Computed values

Compound & Space group & Case & Functional & Remark & Result & experiment \\
\hline
Nb3Al3C & Fd-3m & - & r2SCAN meta-GGA & - & crystallographic density D$_{x}$ 6.01 g/cm^3; signed distance to the hull of all other phases (positive above) 36 meV per atom; cohesion energy 5.89 eV/atom; density of states at the Fermi level 0.39 per eV per atom & - \\
MgAs2 & Pna21 & (301) surface & r2SCAN meta-GGA & may be polar & E$_{surf}$ 0.58 J/m2 & - \\
YFe4Ge2 & Pnnm & no spin & r2SCAN meta-GGA & - & cell volume per atom 13.7 Å3/atom & - \\
antifluorite rubidium selenide & No. 225 & - & the relaxation of a second structure type (r2SCAN) & - & calculated E$_{g}$^KS(rutile phase) − E$_{g}$^KS(initial phase) -0.67 eV; ΔV/V$_{initial}$ (initial phase → rutile phase) 21.5 % & - \\
wurtzite gallium nitride & - & - & r2SCAN+rVV10 & - & modulus of rigidity 114 GPa; modulus of elasticity 287 GPa & shear modulus 120 GPa (isotropic average), Young's modulus 287 GPa (wurtzite) \\
Mg2Te3O8 & C2/c & - & r2SCAN meta-GGA & - & incompressibility 50 GPa & - \\
L12-ordered AuFe$_{3}$ & - & - & r2SCAN meta-GGA & - & cell volume per atom 13.5 Å3/atom & - \\
Bi$_{3}$S$_{2}$Se & No. 164 & - & rev-vdW-DF2 & - & formation energy from the elements -0.31 eV/atom & - \\
B1 barium sulfide & - & (1 0 0)-oriented surface & r2SCAN+rVV10 & - & E$_{surf}$ 0.47 J/m2 & - \\
Al$_{2}$BaS$_{6}$Si & No. 1 & - & HSE06 hybrid DFT & - & calculated minimum vertical gap between the valence and conduction bands 4.01 eV; crystallographic density D$_{x}$ 2.94 g/cm^3; signed distance to the hull of all other phases (positive above) 20 meV per atom & - \\
Al$_{5}$Mn & No. 167 & (11-20)-oriented surface & r2SCAN meta-GGA & - & E$_{surf}$ 1.01 J/m2 & - \\
cubic Laves phase LaAl2 & Fd-3m & - & r2SCAN meta-GGA & - & modulus of rigidity 48 GPa; modulus of elasticity 118 GPa & - \\
BiSc(BO3)2 & R-3 & - & AFQMC on cohesion (against r2SCAN+rVV10) & - & change in cohesive energy on going from DFT to auxiliary-field QMC -0.15 eV/atom & - \\
perovskite CaMoO$_{3}$ & - & - & r2SCAN+U & - & signed distance to the hull of all other phases (positive above) -17 meV per atom & - \\
wadeite-type potassium tetrasilicate & - & - & r2SCAN meta-GGA & - & incompressibility 101 GPa & - \\
NTaZr & No. 129 & - & a Pourbaix diagram (r2SCAN, with tabulated energies of ions and oxides) & - & dissolved plus gaseous atom fraction on an O- and H-free basis (pH = 0, E = 0 V) 33 %; volume ratio of oxygen-containing solid products to the parent phase at pH 0 and 0 V 1.8; energy above the Pourbaix hull at pH = 0 and E = 0 V 2.50 eV/atom & - \\